* ordered In0.5Al0.5Sb (space group P-4m2), under biaxial strain of -0.75% in the (001) plane: LDA strain energy 0.811 meV per atom, average in-plane stress (tensile positive) -0.552 GPa
* Ta2WCN2 (space group Pm): r2SCAN+rVV10 calculated E_gap 0.00 eV
* CaMgAsI (space group Pmm2), under biaxial strain of +2% in the (001) plane: PBE+D3(BJ) strain energy 2.386 meV per atom, average in-plane stress (tensile positive) 0.494 GPa
* wurtzite aluminum antimonide, (10-10) plane strained biaxially by +2%, remaining dimensions unchanged: GGA-PBE (remark: doubtful) relative permittivity ε_r (electronic contribution, averaged over directions) 12.31 [measured: unstrained AlSb (F-43m): electronic permittivity = 10.24 (300 K)]
* B11 TiCu, -0.8% [100] uniaxial strain: SevenNet-l3i5 (machine-learned potential) cell volume per atom 14.4 Å^3/atom [measured: unstrained TiCu (P4/nmm): volume = 14.22 Å³/atom (diffraction)]
* CoPdNi2Si8 (space group Cm), under biaxial strain of +0.8% in the (001) plane: GGA-PBEsol electronic DOS in a window of about ±0.4 eV centered on the Fermi energy 0.224 states/eV per atom, strain energy 0.916 meV per atom, average in-plane stress (tensile positive) 1.548 GPa
* GaAl3S6 (space group Cm): mBJ (remark: doubtful) harmonic average of the effective mass of holes over crystal directions 0.746 m_e
* HfZr5N6 (space group P-6m2): GGA-PBEsol electronic DOS in a window of about ±0.4 eV centered on the Fermi energy 0.263 states/eV per atom
* CaTi2S4 (space group I4_1/amd): PET-OMat-S (machine-learned potential) energy per atom referenced to the P2/m structure 106.4 meV per atom
* In2AlGaO6 (space group R3), under biaxial strain of -1% in the (0001) plane: HSE06@PBE calculated minimum direct band gap 3.598 eV
* HgZnGaBi2 (space group P2/m): GGA-PBE average distance from the Bi site to its 5 nearest neighbors 3.070 Å
* TaC (space group P63/mmc), at 3 GPa: GGA-PBEsol electronic DOS in a window of about ±0.2 eV centered on the Fermi energy 0.408 states/eV per atom, relative enthalpy (rocksalt structure taken as zero) 256.6 meV per atom
* ordered GeS0.5Te0.5 (space group R3m), under biaxial strain of +1.5% in the (10-10) plane: GGA-PBE cell volume per atom 24.9 Å^3/atom
* FeMo2 (space group P-3m1), P-3m1 order with 50% unlike pairs: GGA-PBEsol cell volume per atom 14.0 Å^3/atom
* TiWO5 (space group Pmn2_1), shear strain of +2.25% between the [010] and [100] directions: GGA-PBE strain energy 1.161 meV per atom, shear component of the stress tensor 1.220 GPa
* LiScO2 (space group P-6m2): rigid-ion Morse (force field) (remark: without LO-TO splitting) highest Γ-point phonon frequency 750 cm⁻¹